Computed values

| Crystal | Space group | System | Functional | Remark | Result | experiment |
|---|---|---|---|---|---|---|
| delta-GaSe | P63mc | Al substituting for Se (site 3 of 4), 1 in 24 | r2SCAN+D3(BJ) | - | lattice constant a 3.776 Å; lattice constant c 31.91 Å; mean distance from the doped site to its 3 nearest neighbours 2.442 Å; change in volume per atom 0.281 % | - |
| hexagonal calcium selenide | P63/mmc, #194 | - | HSE06 | - | lattice constant a 4.096 Å; lattice constant c 7.333 Å; density 3.712 g/cm³; mean distance to the nearest neighbour 2.992 Å; mean distance from Ca to its 6 nearest neighbours 2.992 Å | CaSe (Fm-3m): density = 3.82 g/cm³ |
| tetragonal CoFeZr4 | I422, #97 | hafnium dopant on a zirconium site, 1 out of 16 | r2SCAN | - | lattice constant a 6.252 Å; lattice constant c 5.670 Å; mean distance from the doped site to its 4 nearest neighbours 2.688 Å; change in volume per atom -0.240 % | - |
| tetragonal Zn2NiIr2FeTa2 | P-4m2, #115 | aluminum dopant on a zinc site, 1 out of 8 | PBEsol | - | lattice constant a 3.997 Å; lattice constant c 6.882 Å; mean distance from the doped site to its 12 nearest neighbours 2.701 Å; change in volume per atom 0.172 % | - |
| CrRh2 | P63/mmc | - | r2SCAN | - | lattice constant a 2.655 Å; lattice constant c 12.79 Å; density 10.96 g/cm³; mean distance to the nearest neighbour 2.518 Å; shortest distance between two atoms 2.518 Å | - |
| monoclinic Ga3Ni2Ca3 | P21/m, #11 | - | r2SCAN | - | lattice constant a 4.091 Å; lattice constant b 14.97 Å; lattice constant c 5.770 Å | - |
| YSi2 | P6/mmm | - | r2SCAN | - | lattice constant a 4.079 Å; lattice constant c 3.982 Å | a = 3.83, c = 4.14 Å (diffraction) |
| orthorhombic Co4Ir3 | Imm2, #44 | - | PBEsol | not the ground state | lattice constant a 2.615 Å; lattice constant b 3.589 Å; lattice constant c 17.96 Å; density 16.01 g/cm³; mean distance to the nearest neighbour 2.482 Å; mean distance from Ir to its 12 nearest neighbours 2.596 Å | - |
| rhombohedral InScN2 | R3m, #160 | silicon dopant on a nitrogen site (site 1 of 8), 1 out of 24 | r2SCAN | - | lattice constant a 3.278 Å; lattice constant c 63.64 Å; mean distance from the doped site to its 6 nearest neighbours 2.501 Å; change in volume per atom 2.910 % | - |
| monoclinic zirconium germanate | C2/c, #15 | beryllium dopant on a germanium site, 1 out of 4 | HSE06 | - | lattice constant a 6.825 Å; lattice constant b 10.52 Å; lattice constant c 4.813 Å; mean distance from the doped site to its 4 nearest neighbours 1.694 Å; change in volume per atom -1.114 % | - |
| rhombohedral Sc8Si3Te4Se | R-3m, #166 | - | r2SCAN | - | lattice constant a 7.985 Å; lattice constant c 20.04 Å | - |
| trigonal InSr2 | P31m, #157 | mercury dopant on an indium site (6-fold site), 1 out of 9 | r2SCAN | - | lattice constant a 9.335 Å; lattice constant c 4.804 Å; mean distance from the doped site to its 6 nearest neighbours 3.312 Å; change in volume per atom -0.366 % | - |
| Mg3V2O8 | Cmce | Ag substituting for Mg (site 2 of 2), 1 in 6 | r2SCAN | - | lattice constant a 6.049 Å; lattice constant b 11.54 Å; lattice constant c 8.449 Å; mean distance from the doped site to its 6 nearest neighbours 2.240 Å; change in volume per atom 3.117 % | - |
| monoclinic V2Mo2S3Se5 | Pm, #6 | niobium dopant on a molybdenum site (next to 4 S and 2 Se), 1 out of 4 | r2SCAN+rVV10 | - | lattice constant a 5.709 Å; lattice constant b 3.281 Å; lattice constant c 12.61 Å; mean distance from the doped site to its 6 nearest neighbours 2.492 Å; change in volume per atom 1.978 % | - |
| InCuAuHf | - | (110)-cut slab, roughly 9 angstroms thick | PBEsol | - | lattice constant a 4.617 Å; lattice constant b 6.529 Å; mean distance to the nearest neighbour 2.756 Å; height between the outermost atoms 7.525 Å | - |
| tetragonal Al3Co2 | I4/mmm, #139 | - | PBEsol | - | lattice constant a 2.933 Å; lattice constant c 14.07 Å; density 5.455 g/cm³; mean distance to the nearest neighbour 2.434 Å; shortest distance between two atoms 2.413 Å | - |
| tetragonal Cu5Pt2Rh | I4/mmm, #139 | - | r2SCAN | - | lattice constant a 5.381 Å; lattice constant c 7.099 Å; density 13.10 g/cm³; mean distance to the nearest neighbour 2.602 Å; mean distance from Cu to its 12 nearest neighbours 2.631 Å | - |
| ZrTiF6 | R-3m | - | PBEsol | - | lattice constant a 5.742 Å; lattice constant c 14.06 Å | - |
| monoclinic Ga4InAs5 | Cm, #8 | silicon dopant on an arsenic site (site 4 of 5), 1 out of 15 | r2SCAN | - | lattice constant a 13.48 Å; lattice constant b 4.050 Å; lattice constant c 9.964 Å; mean distance from the doped site to its 4 nearest neighbours 2.428 Å; change in volume per atom -0.278 % | - |
| orthorhombic Al2Cu2AgPt3 | Pmmm, #47 | - | r2SCAN | - | lattice constant a 3.916 Å; lattice constant b 4.007 Å; lattice constant c 7.163 Å | - |
| BaAlSnH | P3m1 | - | HSE06 | - | lattice constant a 4.587 Å; lattice constant c 5.335 Å; density 4.852 g/cm³; mean distance to the nearest neighbour 2.218 Å; mean distance from Al to its nearest neighbour 1.723 Å | - |
| cubic zinc diselenide | Fm-3m, #225 | - | r2SCAN | - | lattice constant a 6.358 Å; density 5.771 g/cm³; mean distance to the nearest neighbour 2.753 Å; mean distance from Se to its 4 nearest neighbours 2.753 Å | - |
| monoclinic MoVAs4 | Cm, #8 | - | r2SCAN | - | lattice constant a 9.067 Å; lattice constant b 3.327 Å; lattice constant c 7.559 Å | - |
| InSbSeTe2 | Cm | - | rev-vdW-DF2 | - | lattice constant a 7.357 Å; lattice constant b 4.250 Å; lattice constant c 19.37 Å; density 6.325 g/cm³; mean distance to the nearest neighbour 2.930 Å; mean distance from In to its 6 nearest neighbours 2.977 Å | - |